DFT (r2SCAN) gives NaMgSb (P4/nmm) an a-axis length of 4.639 angstrom, a c-axis length of 7.635 angstrom, a ρ of 3.417 g/cm³ and an avg. NN distance rNN of 2.989 angstrom. Experiment gives it a = 4.653, c = 7.64 Å (diffraction).
DFT-PBEsol predicts that ScCuSn (P63mc) (on the lattice of ScPtSn) has a ρ × λ parallel to the c axis of 87.82 10⁻¹⁶ Ω m².
hybrid DFT (HSE06) gives Hf2N (I41/amd, tetragonal) (at the lattice parameters of Ti2N) (remark: without LO-TO splitting) an ω_max(Γ) of 785 cm-1.
DFT-PBEsol predicts that LaAu4Ag2 (I4/mmm, tetragonal) has a calculated E_gap of 0.0 eV.